When tetragonal MgMnPt$_{4}$Au$_{2}$N$_{2}$ (space group I4/mmm, no. 139) is calculated with LDA (remark: not the ground state), the net spin moment is 0.35 Bohr magnetons per atom. We ran TM on tetragonal ordered PtIn$_{0.2}$Al$_{0.8}$ (space group P4/mmm, no. 123) (lattice parameters set to Rh$_{5}$InAl$_{4}$ values) and found that its density of states N(E) averaged over approximately E$_{F}$ ± 0.2 eV is 0.307 states/eV per atom. We ran SevenNet-l3i5 (machine-learned potential) on tetragonal europium iron germanide EuFeGe$_{3}$ (space group I4mm, no. 107) and found that its Hill shear modulus is 25.85 GPa, its E$_{VRH}$ is 70.55 GPa, its c$_{11}$ is 129.8 GPa, its c$_{12}$ is 57.09 GPa, its c$_{13}$ is 69.60 GPa and its c$_{33}$ is 130.2 GPa. When monoclinic yttrium aluminum indium oxide Y$_{2}$AlInO$_{6}$ (space group Cm, no. 8) is calculated with r²SCAN+rVV10, the atomic volume is 12.7 Å^3/atom. When Zn2ZrO4 (space group Fd-3m) is calculated with PBEsol, the lowest optical-branch frequency at the BZ center (negative for an imaginary mode) is 106.6 cm^-1, the average ε$_{∞}$ is 4.697, the average κ$_{L}$ at 300 K is 7.183 W/(m·K), the average lattice thermal conductivity of the isotopically pure crystal at 300 K is 7.245 W/(m·K), the directionally averaged long-wavelength refractive index is 2.167 and the birefringence (n$_{e}$ − n$_{o}$) is 0.000. We ran PET-OMat-S (machine-learned potential) on tetragonal intermetallic ZnSnBi$_{2}$ (space group I$\bar{4}$2d, no. 122) (uniaxial strain ε = -0.75% along [001]) and found that its atomic volume is 36.3 Å^3/atom. When tetragonal intermetallic MnFe$_{2}$Co$_{3}$ (space group P4/mmm, no. 123) (biaxial ε$_{∥}$ = -2.4%, (110) plane) is calculated with PBEsol+SOC, the density of states N(E) averaged over approximately E$_{F}$ ± 0.2 eV is 0.539 states/eV per atom, the largest single-site spin moment (m$_{max}$) is 3.056 Bohr magnetons and the maximum absolute m$_{orb}$ over all atomic sites is 0.069 Bohr magnetons. When hexagonal ordered Ba$_{0.5}$Ca$_{0.5}$S (space group P6$_{3}$/mmc, no. 194) is calculated with r2SCAN, the atomic volume is 27.6 Å^3/atom. When orthorhombic intermetallic WMo$_{2}$Al (space group Ama2, no. 40) is calculated with EAM (force field), the lowest optical-branch frequency at the BZ center (negative for an imaginary mode) is 131.2 cm^-1. We ran PET-OMat-S (machine-learned potential) on PtNiCu2 (space group P4/mmm) and found that its c$_{44}$ is 92.60 GPa, its VRH Poisson's ratio is 0.342, its aggregate compressional wave velocity V$_{P}$ is 4.587 km s⁻¹, its speed of sound (shear waves, polycrystal) is 2.247 km s⁻¹ and its Debye temperature (elastic) is 323.2 K. We ran r2SCAN on CaScCu2Ge2 (space group P-3m1) and found that its atomic volume is 18.2 Å^3/atom. We ran PET-OMat-S (machine-learned potential) on trigonal AlWCN (space group P3m1, no. 156) and found that its atomic volume is 11.9 Å^3/atom. We ran MACE-MPA-0 (machine-learned potential) on trigonal InGaSbAs (space group P3m1, no. 156) and found that its lowest optical-branch frequency at the BZ center (negative for an imaginary mode) is 25.57 cm^-1. We ran SevenNet-l3i5 (machine-learned potential) on monoclinic InBiSb$_{2}$O$_{6}$ (space group Pc, no. 7) and found that its Debye temperature (elastic) is 201.3 K. We ran HISS on tetragonal intermetallic Ba$_{2}$SrLa$_{3}$Ca$_{6}$ (space group I4mm, no. 107) (biaxially strained by +3% in the (110) plane, cell otherwise fixed) and found that its density of states N(E) averaged over approximately E$_{F}$ ± 0.4 eV is 1.202 states/eV per atom, its E(ε) − E(0) is 8.825 meV atom⁻¹ and its average of the two in-plane principal stresses (tension taken as positive) is 0.935 GPa. When cubic intermetallic LiPtAl$_{2}$ (space group Fm$\bar{3}$m, no. 225) is calculated with LDA, the formation enthalpy is -0.87 eV atom⁻¹. We ran PET-MAD-S 1.6 (machine-learned potential) on Al2BPAs2 (space group P3m1) and found that its formation enthalpy is -0.22 eV atom⁻¹. We ran PBEsol on trigonal Ba$_{2}$SeH$_{2}$ (space group P$\bar{3}$m1, no. 164) (at 8 gigapascals) and found that its lowest optical-branch frequency at the BZ center (negative for an imaginary mode) is 83.34 cm^-1, its average ε$_{∞}$ is 5.340, its directionally averaged long-wavelength refractive index is 2.311 and its birefringence (n$_{e}$ − n$_{o}$) is -0.013. When La4Ti3O12 (space group R-3) (+1.2% biaxial strain in the (11-20) plane) is calculated with r²SCAN+rVV10+SOC, the atomic volume is 12.4 Å^3/atom. In experiments on unstrained La4Ti3O12 (R-3), the volume is 12.33 Å³/atom (diffraction). When trigonal La$_{2}$CN$_{2}$O$_{2}$ (space group P$\bar{3}$m1, no. 164) is calculated with PET-MAD-S 1.6 (machine-learned potential), the atomic volume is 16.6 Å^3/atom. When tetragonal intermetallic PtCu$_{4}$ (space group I4/m, no. 87) is calculated with HSE06, the atomic volume is 12.7 Å^3/atom. We ran r2SCAN on trigonal intermetallic Cu$_{3}$Ir$_{4}$Pb$_{2}$ (space group P$\bar{3}$m1, no. 164) and found that its atomic volume is 15.5 Å^3/atom. We ran LDA on PbSiO4 (space group Cmmm) and found that its atomic volume is 10.5 Å^3/atom. When tetragonal LaRu$_{2}$Si$_{2}$B (space group P4/mmm, no. 123) is calculated with r2SCAN, the electron-phonon resistivity at 300 K is 28.5 uOhm cm.